First-principles data

With PW91, we obtain for Li3SeS2 (P4/mmm) (at 15 GPa) a D(E) averaged from about 0.2 eV below to about 0.2 eV above EF of 0.245 states/eV per atom.

Calculations on In (I4/mmm) (+1.2% biaxial strain in the (001) plane) with PBE yield a D(E) averaged from about 0.2 eV below to about 0.2 eV above EF of 0.470 states/eV per atom, a ⟨vF⟩ of 14.23 10⁵ m/s and an average in-plane stress (tensile positive) of 0.444 GPa.

With SevenNet-l3i5 (machine-learned potential), we obtain for WLi2O4 (Fd-3m, #227) (remark: without LO-TO splitting) a maximum zone-center phonon frequency (no LO-TO splitting) of 879 1/cm.

With GFN1-xTB (tight binding), we obtain for SnSi5 (P3m1, #156) (remark: without LO-TO splitting) a maximum zone-center phonon frequency (no LO-TO splitting) of 466 1/cm.

With r2SCAN+rVV10, we obtain for Ge2C3 (R3m, #160) an enthalpy of formation of 0.79 eV/atom.

With PBE+D3(BJ), we obtain for AlCuOSe (R3m, #160) a D(E) averaged from about 0.2 eV below to about 0.2 eV above EF of 0.242 states/eV per atom and a ⟨vF⟩ of 4.823 10⁵ m/s.

Calculations on AgScSb2O7 (I-4m2) (at 2.5 GPa) with PBEsol yield a unit-cell edge length a of 3.850 angstrom, a length of lattice vector c of 20.19 angstrom, a mass density of 5.639 g cm⁻³, a mean nearest-neighbour distance of 2.017 angstrom and a Sb-site bond length averaged over the 6 nearest neighbours of 1.990 angstrom.

Calculations on PbBa2Sb2 (Cmc21, #36) with PET-OMat-S (machine-learned potential) yield an enthalpy of formation of -0.77 eV/atom.

Calculations on Ga5AlN4As2 (P3m1) with PBEsol yield a volume of 14.6 A^3/atom.

Calculations on SnHfSr2O6 (P4/mmm, #123) (at p = 6 GPa) with PBEsol yield a calculated lowest direct bandgap of 4.056 eV.

Calculations on CSi7 (P-43m) with PBE yield an enthalpy of formation of 0.18 eV/atom.

In the lab, Sn2Co3S2 (R-3m) shows an ordered moment of 0.3 μB (rhombohedral shandite, for Co, earlier transport measurements as cited). With HSE06, we obtain for shandite-type Sn2Co3S2 a largest local magnetic moment (spin contribution) of 0.517 μB.

Calculations on Sb2AlP3 (P-6m2, #187) with PBE yield a volume of 25.4 A^3/atom.

With PBE+D3(BJ)-ATM, we obtain for AlPO4 (I-4, #82) (remark: without LO-TO splitting) a maximum zone-center phonon frequency (no LO-TO splitting) of 1066 1/cm.

Calculations on AgPb3 (I4/mmm) (+1.5% biaxial strain in the (100) plane, other dimensions held) with PBEsol yield a D(E) averaged from about 0.2 eV below to about 0.2 eV above EF of 0.424 states/eV per atom, a ⟨vF⟩ of 9.757 10⁵ m/s, an energy difference ΔE with respect to the unstrained lattice of 3.934 meV per atom and an average in-plane stress (tensile positive) of 1.536 GPa.

Measurements on unstrained MnS (α, Fm-3m) find an ordered moment of 5 μB (for Mn, low temperature, neutron diffraction). Calculations on MnS (R-3m, #166) (under biaxial strain of -2.4% in the (0001) plane) with r2SCAN yield a largest local magnetic moment (spin contribution) of 4.238 μB.

With PBEsol, we obtain for CoY2SrO5 (Immm, #71) (under biaxial strain of +2.4% in the (001) plane) a unit-cell edge length a of 3.711 angstrom, a unit-cell edge length b of 5.762 angstrom, a length of lattice vector c of 11.13 angstrom, a mass density of 5.644 g cm⁻³, a mean nearest-neighbour distance of 2.183 angstrom and a shortest bond length from O to its first coordination sphere of 1.855 angstrom.

With PET-OMat-S (machine-learned potential), we obtain for TaIr2NiSi4 (Pm) a min. optical phonon freq. at Γ (imag. as negative) of 69.43 1/cm.

Calculations on SrFePt (Imma) (+2.4% uniaxial strain along [100], other dimensions held) with PBEsol yield a net spin moment of 0.89 Bohr magnetons per atom.

With PBE, we obtain for GaCuSSe (P3m1, #156) (under biaxial strain of -1% in the (11-20) plane) a volume of 21.3 A^3/atom.

With r2SCAN, we obtain for TiHfSi2O8 (Pmmm, #47) (-4.5% (010) biaxial strain, out-of-plane dimension fixed) (remark: doubtful) an energy difference ΔE with respect to the unstrained lattice of 100.9 meV per atom.

With PBEsol, we obtain for TaTiGe2Si2 (F222, #22) (under uniaxial strain of -2.25% in the [100] direction) a D(E) averaged from about 0.2 eV below to about 0.2 eV above EF of 0.276 states/eV per atom, an energy difference ΔE with respect to the unstrained lattice of 8.036 meV per atom and a σ (uniaxial, tension positive) of -7.607 GPa.

With LDA, we obtain for Au2ClI (R-3m, #166) a calculated energy band gap of 0.00 eV.

Measurements on unstrained ZrBaO3 (cubic perovskite, Pm-3m) find a band gap of 5.3 eV. Calculations on cubic ZrBaO3 (Pm-3m, #221) (+2.4% axial strain along [111] at fixed cross-section) with GW (G₀W₀@LDA) yield a calculated energy band gap of 4.75 eV.

Calculations on NbWO4 (Cmmm) (-1.6% biaxial strain in the (100) plane) with PET-MAD-S 1.6 (machine-learned potential) yield an energy difference ΔE with respect to the unstrained lattice of 11.26 meV per atom and an average in-plane stress (tensile positive) of -10.54 GPa.

With PBE+U, we obtain for Co2GeWO7 (Cm, #8) (constrained to the Co2SnWO7 lattice) a net spin moment of 0.55 Bohr magnetons per atom.

With WC, we obtain for HgMnTe2 (Cm) a net spin moment of 0.00 Bohr magnetons per atom.

With MACE-MPA-0 (machine-learned potential), we obtain for Ruddlesden-Popper CoLa2O4 (I4/mmm, #139) a second-order elastic constant C44 of 56.72 GPa, a Voigt-Reuss-Hill Poisson ratio ν_VRH of 0.315, an aggregate compressional wave velocity VP of 5.470 km/s, an aggregate shear-wave velocity VS of 2.841 km/s and a Debye temperature from elastic constants of 395.0 K.

Calculations on GaInNi4Mn2 (R-3m, #166) (-3.6% axial strain along [1-100] at fixed cross-section) with PET-OMat-S (machine-learned potential) yield an energy difference ΔE with respect to the unstrained lattice of 14.30 meV per atom and a σ (uniaxial, tension positive) of -10.38 GPa.

With PBEsol, we obtain for zinc-blende InAs (under biaxial strain of -3% in the (001) plane) an energy difference ΔE with respect to the unstrained lattice of 12.32 meV per atom and an average in-plane stress (tensile positive) of -2.425 GPa.

With RPBE, we obtain for Mn2ZrTiO6 (R3) (+3.6% biaxial strain in the (0001) plane, other dimensions held) (remark: not the ground state) a largest local magnetic moment (spin contribution) of 4.390 μB.

With HSE06@PBE, we obtain for GaIn3Se4 (P3m1, #156) (applied [1-100]–[0001] shear of +3.6%) a calculated lowest direct bandgap of 0.936 eV.